DFT results

ordered Hf₀.₇₅Zr₀.₂₅Se₂, nanosheet / PBE0@PBE / computed electronic band gap: 2.09 eV
ferroelectric orthorhombic ZrO₂, (100) slab, 10.5 Å thick film / PBE0@PBE / computed electronic band gap: 6.19 eV; vs experiment: bulk ZrO2 (phase not stated): band gap = 5.83 eV
ordered In₀.₇₅Ga₀.₂₅P in Cm, (010) slab, 8.1 Å thick film / HSE06@PBE / computed electronic band gap: 2.25 eV; vs experiment: In0.75Ga0.25P (P63mc): band gap = 1.6 eV (nanostructure, 10 K, photoluminescence assigned to band-to-band emission)
WCoCuAl in P4mm, (110) surface, 5.9 Å film / r2SCAN+rVV10 / computed electronic band gap: 0.00 eV
ordered W₀.₂₅Mo₀.₇₅Te₀.₇₅S₀.₅Se₀.₇₅ in Pm / HSE06@PBE / computed electronic band gap: 1.12 eV
CaMg₂AsN in C2/m / DFT (r2SCAN) / computed electronic band gap: 1.00 eV
ordered In₀.₅Ga₀.₅P₀.₅As₀.₅ in P3m1, (112̄0) slab, 8.1 Å thick film / DFT (r2SCAN) / computed electronic band gap: 1.78 eV
VB, (001)-oriented film, ~9 Å thick / DFT (r2SCAN) / computed electronic band gap: 0.00 eV
Y₆Tl₂SiC in Fm3̄m / optB88-vdW / computed electronic band gap: 0.00 eV
Sn2PbSi in P21/m, (010) surface, 4.4 Å film / DFT (PBEsol) / computed electronic band gap: 0.00 eV
VPt₃Se₈ in P3̄m1 / PBE+D3(BJ) / computed electronic band gap: 0.00 eV
ordered Al₀.₂₅Ga₀.₇₅Te₀.₂₅Se₀.₂₅S₀.₅, nanosheet / DFT (r2SCAN) / computed electronic band gap: 1.45 eV
Ga2AlPAs2 in P3m1, (11-20) surface, 5.9 Å film / HSE06@PBE / computed electronic band gap: 0.91 eV
W₂MoS₃Se₃ in Cm, nanosheet, 2-layer / r2SCAN+rVV10 / computed electronic band gap: 1.34 eV
WZ AlAs / hybrid DFT (HSE06) / computed electronic band gap: 2.45 eV; vs experiment: AlAs (F-43m): band gap = 2.16 eV (approximate)
ordered Cs₀.₂₅K₀.₇₅Cl in Pm3̄m / rSCAN / computed electronic band gap: 5.16 eV
hexagonal MoTe₂, nanosheet, 3-layer / HSE06@PBE / computed electronic band gap: 1.21 eV; vs experiment: MoTe2 (P63/mmc): optical gap = 1.15 eV (film, 2 layers, 2 K, photoluminescence)
zinc-blende HfC in F4̄3m, (110) slab, 3.5 Å thick film / DFT (r2SCAN) / computed electronic band gap: 0.84 eV
BiSbSeTe₂ in R3m, nanosheet, 2-layer / HSEsol / computed electronic band gap: 0.68 eV
TiPtPb in F4̄3m / r2SCANh / computed electronic band gap: 1.32 eV
GaAlO₃ in R3c, (112̄0) slab, 4.9 Å thick film / HSE06@PBE / computed electronic band gap: 3.52 eV; vs experiment: GaAlO3 (alloy, R-3c): band gap = 6.45 eV (film, XPS energy-loss onset)
Pb4Te2SSe in Pmmm / LDA (VWN) (remark: doubtful: the gap is so narrow that the bands may be crossed or inverted) / computed electronic band gap: 0.04 eV
InSb, (100) film, about 12 Å thick / RPBE / computed electronic band gap: 0.00 eV
TaNbO5 in P1 / HSE06@PBE / computed electronic band gap: 4.70 eV